CaCd2ZnPo4 (I-42m, #121); r2SCAN+rVV10; volume per atom 38.0 A^3/atom
V2Ni3Sb3 (Imm2); r2SCAN+rVV10; volume per atom 17.9 A^3/atom
YTiGe (P4/nmm, #129); DFT (PBE); volume per atom 21.1 A^3/atom; vs experiment: volume 20.85 Å³/atom (diffraction)
BaIrO3 (Pnma, #62); DFT (PBE); volume per atom 15.4 A^3/atom; vs experiment: BaIrO3 (Pm-3m): volume 13.79 Å³/atom (diffraction)
ThCl3 (P63/mcm); r2SCAN+rVV10; volume per atom 30.8 A^3/atom
Cs2RuO2Cl4 (I4/mmm, #139); DFT (PBE); volume per atom 31.5 A^3/atom
LaInBr4 (P2/c, #13); optB86b-vdW; volume per atom 34.4 A^3/atom
MgAl2Se4 (R-3m); DFT (PBE); volume per atom 26.6 A^3/atom
Bi2O3 (P2_1/m, #11); r2SCAN+rVV10; volume per atom 16.0 A^3/atom; vs experiment: Bi2O3 (P-421c): volume 16.91 Å³/atom (diffraction)
MgPtB (P2_13, #198), spin-paired calculation; DFT (PBE); volume per atom 14.7 A^3/atom
RbNaTe (P6_3/mmc, #194); r2SCAN+rVV10; volume per atom 36.2 A^3/atom
ordered W0.6Mo0.4Cl3 (C2/m, #12); r2SCAN+U+rVV10; volume per atom 24.1 A^3/atom
KLiMnSe2 (I-4m2, #119); r2SCAN meta-GGA; volume per atom 24.1 A^3/atom
Dy3Ga2 (P4/mbm, #127), spin-paired calculation; DFT (PBE); volume per atom 25.3 A^3/atom
TlAuI3 (C2/m); r2SCAN+rVV10; volume per atom 37.6 A^3/atom
RbSnBr3 (Pnma, #62); r2SCAN meta-GGA; volume per atom 37.0 A^3/atom
SiB5C (C2/m, #12); DFT (PBE); volume per atom 8.8 A^3/atom
MnFe2As3 (Cmc2_1, #36); r2SCAN meta-GGA; volume per atom 15.0 A^3/atom
NaLiP2O6 (C222, #21); HSE06 hybrid DFT; volume per atom 13.7 A^3/atom
Li2BaAs2 (I4/mmm, #139); HSEsol; volume per atom 21.3 A^3/atom
CaCuP (F-43m, #216); r2SCAN meta-GGA; volume per atom 20.0 A^3/atom
Ba3La2Cu4O10 (I4mm, #107); r2SCAN meta-GGA; volume per atom 14.8 A^3/atom
vacancy-ordered double perovskite Rb2TeBr6 (Fm-3m, #225); rev-vdW-DF2; volume per atom 34.4 A^3/atom
Ni2SbTe3 (P2_1, #4); r2SCAN+rVV10; volume per atom 21.2 A^3/atom